DFT results

According to HSE, a two-dimensional (2D) nanosheet of germanium(II) sulfide has a calculated widest gap near the Fermi level of 3.276 eV and a calculated gap between filled and empty levels of 3.276 eV.
According to GW (G0W0@HSE06), the S_Se defect (site 2 of 5) in Cd5ZnSe5Te [P1] (1/10 substitution) has a calculated widest gap near the Fermi level of 1.686 eV and a calculated gap between filled and empty levels of 1.686 eV.
According to LC-ωPBE, Ga substituting for Mn in CaMn2Bi2 [P-3m1] (1 in 12) (remark: doubtful) has a calculated widest gap near the Fermi level of 3.660 eV and a calculated gap between filled and empty levels of 3.660 eV.
At the DD-PBE0 level, the Ba_Y defect in perovskite lanthanum yttriate (1/8 substitution) shows a calculated widest gap near the Fermi level of 3.686 eV, a calculated gap between filled and empty levels of 2.581 eV, a net spin moment of the cell of 1 μB and a largest spin moment on one atom of 0.500 μB.
At the LMBJ level, KTeOF3 [P21] shows a calculated widest gap near the Fermi level of 5.784 eV and a calculated gap between filled and empty levels of 5.784 eV.
According to DD-PBE0, the Bi_Sn defect in lanthanum tin oxide La2SnO5 [Pbam] (1/4 substitution) (remark: doubtful: a hybrid seldom loses a moment, so this one has probably kept a false state from its start) has a calculated widest gap near the Fermi level of 2.486 eV, a calculated gap between filled and empty levels of 0.000 eV, a net spin moment of the cell of 0.000 μB and a largest spin moment on one atom of 0.000 μB.
According to DD-RSH-CAM, the C_N defect (site 7 of 8) in yttrium scandium indium nitride YSc4In3N8 [Cm] (1/16 substitution) has a calculated widest gap near the Fermi level of 1.165 eV, a calculated gap between filled and empty levels of 0.676 eV, a net spin moment of the cell of 1 μB and a largest spin moment on one atom of 0.489 μB.
At the HISS+SOC level, Br substituting for I in a sheet of ThNI (12.5% Br) shows a calculated widest gap near the Fermi level of 4.262 eV and a calculated gap between filled and empty levels of 4.262 eV.
At the LDA+U level, 3R-copper indium oxide shows a calculated widest gap near the Fermi level of 0.544 eV and a calculated gap between filled and empty levels of 0.544 eV.
At the HSE level, Ga5AlP2As4 [Pmm2] shows a calculated widest gap near the Fermi level of 1.994 eV and a calculated gap between filled and empty levels of 1.994 eV.
At the DD-RSH-CAM level, the K_Sr defect in strontium molybdenum oxide Sr3MoO6 [R-3] (1/12 substitution) shows a calculated widest gap near the Fermi level of 4.531 eV, a calculated gap between filled and empty levels of 4.531 eV, a net spin moment of the cell of 1 μB and a largest spin moment on one atom of 0.643 μB.
At the HSE level, Zn4SSe2Te [Amm2] shows a calculated widest gap near the Fermi level of 1.628 eV and a calculated gap between filled and empty levels of 1.628 eV.
At the r²SCAN level, the neutral V_N defect (3-fold site) in HPN2 [P212121] (32 atoms/cell) shows a calculated widest gap near the Fermi level of 2.081 eV and a calculated gap between filled and empty levels of 1.382 eV.
Measurements on undoped Sr3Ti2O7 (layered perovskite, I4/mmm) find a band gap of 3.2 eV. At the HISS level, the Se_O defect (site 1 of 3) in n = 2 Ruddlesden–Popper Sr3Ti2O7 (1/28 substitution) shows a calculated widest gap near the Fermi level of 3.169 eV and a calculated gap between filled and empty levels of 3.169 eV.
When undoped Mg2SiO4 (forsterite, Pnma) is measured, the band gap is 7.8 eV. According to GGA-PBEsol, the In_Si defect in wadsleyite (dimagnesium silicate) [Imma] (1/4 substitution) has a calculated widest gap near the Fermi level of 3.556 eV and a calculated gap between filled and empty levels of 0.000 eV.
At the r2SCAN+D3(BJ) level, the neutral V_Zn defect (4-fold site) in cadmium tin zinc oxide CdSn3Zn2O6 [Pm] (24 atoms/cell) shows a calculated widest gap near the Fermi level of 0.668 eV and a calculated gap between filled and empty levels of 0.668 eV.
Measurements on V2O5 (orthorhombic layered (Pmmn)) find an optical gap of 2.3 eV (single crystal, 300 K, transmission EELS). According to GW (G0W0@r2SCAN), β-V2O5 [P21/m] has a calculated widest gap near the Fermi level of 2.945 eV and a calculated gap between filled and empty levels of 2.945 eV.
According to GW (G0W0@r2SCAN), Ta substituting for Al in monoclinic AlNbO4 [C2/m] (1 in 6) has a calculated widest gap near the Fermi level of 3.659 eV and a calculated gap between filled and empty levels of 1.425 eV.
According to TPSSh, MgCdZn2O4 [I-4m2] has a calculated widest gap near the Fermi level of 1.169 eV and a calculated gap between filled and empty levels of 1.169 eV.
At the HISS+SOC level, WMo2SnS8 [P-6m2] shows a calculated widest gap near the Fermi level of 0.618 eV and a calculated gap between filled and empty levels of 0.618 eV.
According to HSE, the S_O defect (6-fold site) in barium lanthanum ruthenium oxide Ba3LaRu2O9 [P63/mmc] (1/18 substitution) has a calculated widest gap near the Fermi level of 0.594 eV, a calculated gap between filled and empty levels of 0.594 eV, a net spin moment of the cell of 6 μB and a largest spin moment on one atom of 0.910 μB.
Experimentally, In0.75Ga0.25P (P63mc) has a band gap of 1.6 eV (nanostructure, 10 K, photoluminescence assigned to band-to-band emission). According to HSE, the Sn_In defect (site 3 of 3) in indium gallium phosphide In3GaP4 [I212121] (1/12 substitution) has a calculated widest gap near the Fermi level of 1.277 eV and a calculated gap between filled and empty levels of 0.000 eV.
At the HSE level, P substituting for N in Na5WNO4 [Cmc21] (1 in 4) shows a calculated widest gap near the Fermi level of 3.701 eV and a calculated gap between filled and empty levels of 3.701 eV.
At the r2SCAN+SOC level, the Ga_Si defect in CdSiPAs [I212121] (1/10 substitution) shows a calculated widest gap near the Fermi level of 1.466 eV and a calculated gap between filled and empty levels of 0.000 eV.